## Hf4IrZn3 (Pmmm), neutral Zn-on-Hf antisite (next to 8 Zn), 32-atom cell
r2SCAN+SOC results
mean density of states in a window of roughly ±0.4 eV centred on EF: 0.478 states/eV per atom

## WRh3 (P63/mmc)
r2SCAN+rVV10 results
mean density of states in a window of roughly ±0.4 eV centred on EF: 0.672 states/eV per atom

## Ti4Al (C2/c), Tl substituting for Al, 1 in 6
HSE06 results
remark: doubtful: the average over energy may be far from the value at the Fermi level itself, and can even change the other way
mean density of states in a window of roughly ±0.4 eV centred on EF: 0.776 states/eV per atom

## LiTi3O6 (R3)
r²SCAN results
mean density of states in a window of roughly ±0.4 eV centred on EF: 0.364 states/eV per atom
near-EF spin polarization: 46.15 %
maximum site-projected spin moment: 0.337 Bohr magnetons

## Ca3InO (calcium indium oxide) (Pm-3m)
r²SCAN results
mean density of states in a window of roughly ±0.4 eV centred on EF: 0.507 states/eV per atom

## Ti5Ge2Sb (I4/mcm), neutral Sb vacancy, 32-atom cell
LDA results
mean density of states in a window of roughly ±0.4 eV centred on EF: 1.183 states/eV per atom

## Ba3Ru2O7 (barium ruthenium oxide) (I4/mmm)
HSE06 results
mean density of states in a window of roughly ±0.4 eV centred on EF: 0.180 states/eV per atom
near-EF spin polarization: -90.87 %
maximum site-projected spin moment: 1.270 Bohr magnetons

## Ni5Pt3Si4 (nickel platinum silicide) (I-42m)
optB88-vdW results
mean density of states in a window of roughly ±0.4 eV centred on EF: 0.446 states/eV per atom
mixing enthalpy with respect to I4/mmm Pt2Si and I4/mmm Ni2Si: -26.09 meV per atom

## intermetallic LaCo4Ga (P-6m2)
PBEsol results
mean density of states in a window of roughly ±0.4 eV centred on EF: 1.194 states/eV per atom
near-EF spin polarization: -55.50 %
maximum site-projected spin moment: 1.401 Bohr magnetons
measured: LaCo4Ga (alloy, P6/mmm): ordered moment 0.6 μB (for Co, 293 K, neutron powder diffraction)

## intermetallic Zr2TiIr2In3 (Amm2), tantalum-for-zirconium substitution, 1 in 6
r2SCAN+D3(BJ) results
mean density of states in a window of roughly ±0.4 eV centred on EF: 0.424 states/eV per atom

## α-Ta2C (P-3m1), Cl substituting for C, 11.1% Cl
r2SCAN+D3(BJ)-ATM results
mean density of states in a window of roughly ±0.4 eV centred on EF: 0.358 states/eV per atom

## Rh2Zn4GeSi (P-6m2)
HISS results
mean density of states in a window of roughly ±0.4 eV centred on EF: 0.149 states/eV per atom